PET-OMAD-S (machine-learned potential) predicts that Sn2CSi5 (space group Cmm2) (-2% uniaxial strain along [100]) has an energy relative to the unstrained cell of 3.085 meV/atom and a uniaxial stress, positive in tension of -2.203 GPa.
SevenNet-l3i5 (machine-learned potential) predicts that HfNbCN (space group P3m1) has a volume of 12 Å³/atom.
DFT (PBE) predicts that LuScTa2O8 (space group P2, No. 3) (under uniaxial strain of +2.25% in the [001] direction) (remark: doubtful) has a hole mass (harmonic mean over directions) of 2.485 m_e.
optB88-vdW gives Cd2SSe (space group R-3m) an energy of formation of -0.6 eV/atom.
HSE06 hybrid DFT gives BaPbPI (space group Pmm2, No. 25) (in the unit cell of BaPbAsI) a calculated band gap of 0.4 eV.
RPBE+D3+U gives CaZnO2 (space group P-4m2, No. 115) a calculated band gap of 1.7 eV.
WC predicts that ordered ZrGe0.5Si1.5 (space group C2/m, No. 12) has a density of states within about 0.4 eV of the Fermi level of 0.266 states/eV per atom.
SevenNet-0 (machine-learned potential) predicts that Li3As (space group P6/mmm, No. 191) (remark: without LO-TO splitting) has a top optical phonon of 451 cm-1.
PW91 gives zincblende GaSb (space group F-43m, No. 216) (remark: without LO-TO splitting) a top optical phonon of 210 cm-1. When it is measured, the highest zone-centre phonon is 225.6 cm⁻¹ (zinc blende, Raman scattering).
GFN1-xTB (tight binding) predicts that a nanosheet of ZrSSe has a mean electron mass of 1.09 m_e.
DFT-LDA gives SrNi2Ag3 (space group P6/mmm) (-1% biaxial strain in the (0001) plane) (remark: doubtful) a density of states within about 0.2 eV of the Fermi level of 0.541 states/eV per atom.
PBE+D3(BJ) predicts that rocksalt LiBr (remark: doubtful) has a hole mass (harmonic mean over directions) of 1.010 m_e.
DFT (PBE) predicts that CaMg2Sb2 (space group P-3m1) (remark: without LO-TO splitting) has a top optical phonon of 240 cm-1.
HSE06@PBE predicts that a nanosheet of ordered PbS0.5Se0.5 has a calculated smallest direct gap of 1.865 eV.
DFT (PBE) predicts that TiAl (space group P-6m2, No. 187) (ε_biax = +2% in the (0001) plane) has a lattice constant a of 2.940 Å, a lattice constant c of 4.585 Å, a density of 3.620 g/cm³, a mean distance to the nearest neighbour of 2.853 Å, a shortest distance from Ti to its first shell of neighbours of 2.853 Å and a longest distance from Ti to its first shell of neighbours of 2.940 Å. Measurements on unstrained TiAl (P4/mmm) find a density of 3.91 g/cm³.
PBE+D3(BJ) predicts that ordered NbS0.25Se1.75 (space group P3m1, No. 156) (ε_biax = -2% in the (0001) plane) has a lattice constant a of 3.335 Å, a lattice constant c of 24.54 Å, a density of 6.721 g/cm³, a mean distance to the nearest neighbour of 2.556 Å, a shortest distance from Nb to its first shell of neighbours of 2.455 Å and a longest distance from Nb to its first shell of neighbours of 2.586 Å.
DFT (PBEsol) gives ZrCo2 (space group Fd-3m) a volume of 13 Å³/atom. In experiments on it, the volume is 13.89 Å³/atom (diffraction).
PET-OMAD-S (machine-learned potential) gives ordered Sn0.1Ge0.9 (space group Imm2, No. 44) (P = 6 GPa) a volume of 22 Å³/atom.
r2SCAN meta-GGA predicts that hexagonal NiSe (space group P63/mmc) (at 3 GPa) has a density of states within about 0.2 eV of the Fermi level of 0.566 states/eV per atom and a mean Fermi velocity of 4.488 10⁵ m/s.
MACE-MPA-0 (machine-learned potential) gives Ga2AlPAs2 (space group P3m1, No. 156) a bulk modulus of 77 GPa.
GW (G0W0@PBE) predicts that Mg2ZnO3 (space group P-3m1, No. 164) ((0001) plane strained biaxially by +2%, remaining dimensions unchanged) has a calculated band gap of 5.2 eV.
DFT (PBEsol) predicts that Si2GeC (space group Cm, No. 8) (P = 16 GPa) has a volume of 13 Å³/atom.
LAK predicts that MoMnAl (space group I4mm, No. 107) has a density of states within about 0.2 eV of the Fermi level of 0.475 states/eV per atom and a mean Fermi velocity of 3.469 10⁵ m/s.
DFT (PBEsol) gives WAs (space group I41md, No. 109) a bulk modulus of 222 GPa.